PET-MAD-S 1.6 (machine-learned potential) gives the lead zinc sulfide Pb3ZnS4 (R-3m) (remark: without LO-TO splitting) a top zone-centre optical mode of 264 cm-1.
SevenNet-0 (machine-learned potential) predicts that Ge2Si (P-62m) has a formation energy of 0.33 eV atom⁻¹.
Experimentally, unstrained Pt3Ag (Pm-3m) has a volume of 14.83 Å³/atom (diffraction). EAM (force field) predicts that L12 Pt3Ag (Pm-3m) (+1.5% uniaxial strain along [111]) has a cell volume per atom of 15.1 Å³/atom.
In experiments on NbPt3 (Pmmn), a = 4.564, b = 5.534 Å (cell quoted from ICSD 645212, on the paper's own axes). r2SCAN gives NbPt3 (Pmmn) a lattice parameter a of 4.592 Å, a lattice parameter b of 5.572 Å, a unit cell dimension c of 4.897 Å, a density of 17.98 g/cm³ and a nearest-neighbor distance averaged over all atoms of 2.780 Å.
r2SCAN gives cesium uranate (I4/mmm) a lowest zone-center optical phonon frequency (negative if imaginary) of 67.20 cm-1, a relative permittivity ε_r (electronic contribution, averaged over directions) of 3.802, a polarization-averaged long-wavelength refractive index of 1.950 and an extraordinary minus ordinary refractive index of -0.205.
r2SCAN gives SnGe4S3Te2 (R3m) a lattice parameter a of 3.993 Å, a unit cell dimension c of 53.73 Å, a density of 5.108 g/cm³, a nearest-neighbor distance averaged over all atoms of 2.675 Å, a shortest bond length from S to its first coordination sphere of 2.568 Å and a maximum distance from S to its first-shell neighbors of 3.129 Å.
PBEsol gives Ga4InAlCu2La2 (Pmm2) a formation energy of -0.54 eV atom⁻¹.
PET-OMat-S (machine-learned potential) gives L12 CuAu3 (biaxially strained by +1% in the (110) plane) a strain energy of 1.418 meV per atom and an average of the two in-plane principal stresses (tension taken as positive) of 1.408 GPa.
r2SCAN gives Ga6InP3As4 (R3m) a cell volume per atom of 22.4 Å³/atom.
MACE-MPA-0 (machine-learned potential) predicts that the cesium thallium cadmium antimonide CsTlCd2Sb2 (P-3m1) has a G_H of 8.87 GPa, an isotropic Young's modulus in the Voigt–Reuss–Hill (VRH) scheme of 23.13 GPa, an elastic stiffness c11 of 33.72 GPa, an elastic stiffness c12 of 14.89 GPa, an elastic stiffness c13 of 14.74 GPa and an elastic stiffness c33 of 23.37 GPa.
PBEsol+D3(BJ) predicts that CIN (Pmmn) (under 1.5 GPa) has a lowest zone-center optical phonon frequency (negative if imaginary) of 65.62 cm-1.
In experiments on C10H10O4S2 (P-1), the volume is 10.29 Å³/atom (296 K, diffraction). SevenNet-l3i5+D3(BJ) (machine-learned potential) gives C10H10O4S2 (P-1) (remark: doubtful: it relaxed to a cell whose proportions differ from the given one's by over 8%) a cell volume per atom of 9.8 Å³/atom.
HSE06 gives the lanthanum silver nitride La3AgN3 (P4/mmm) an elastic stiffness c33 of 236.6 GPa, an elastic stiffness c44 of 57.27 GPa, a Poisson's ratio (Voigt–Reuss–Hill average) of 0.265, a longitudinal sound speed in the polycrystalline material of 5.285 km/s, a polycrystalline shear wave velocity of 2.987 km/s and a Θ_D (elastic) of 374.2 K.
WC predicts that intermetallic CoIr3 (Pm-3m) (biaxially strained by +1.2% in the (001) plane) has a DOS near E_F (about ±0.2 eV) of 1.461 states/eV per atom and a Fermi velocity averaged over the Fermi surface of 3.931 10⁵ m/s.
PBEsol gives intermetallic TiFe4Ir (F-43m) (parallel spin alignment) a DOS near E_F (about ±0.2 eV) of 1.249 states/eV per atom, a spin polarization near the Fermi level of -7.75 % and a maximum site-projected spin moment of 1.657 μB.
PBEsol gives alpha-cesium perrhenate (I4_1/amd) a conduction-band effective mass of 2.29 m_e.
rVV10 predicts that In3PAs2 (Immm) has a formation energy of -0.01 eV atom⁻¹.
PET-MAD-S 1.6 (machine-learned potential) gives Mg2Pb3GeSn2Te8 (C2/m) a lowest zone-center optical phonon frequency (negative if imaginary) of -49.88 cm-1.
r2SCAN gives MoNi3Cu4 (P-4m2) a DOS near E_F (about ±0.2 eV) of 0.741 states/eV per atom, a spin polarization near the Fermi level of 38.10 % and a maximum site-projected spin moment of 0.744 μB.
TM predicts that the calcium lanthanum bismuth oxide Ca2LaBiO6 (R-3) has a cell volume per atom of 15.5 Å³/atom.
r2SCAN predicts that Y2Ni2CGe2 (C2/m) (at 16 GPa) has a maximum distance from Ge to its first-shell neighbors of 2.354 Å and a (V − V_0)/V_0 of -10.25 %.
HSE06 gives the manganese phosphide Mn3P (I-4) a net magnetic moment μ of 2.26 Bohr magnetons per atom.
r²SCAN+rVV10 gives MnSeSN3Cl2 (P-1) a cell volume per atom of 18.6 Å³/atom.
Experimentally, KLiSe (P4/nmm) has a volume of 24.62 Å³/atom (diffraction). r2SCAN gives the potassium lithium selenide KLiSe (P4/nmm) a cell volume per atom of 24.3 Å³/atom.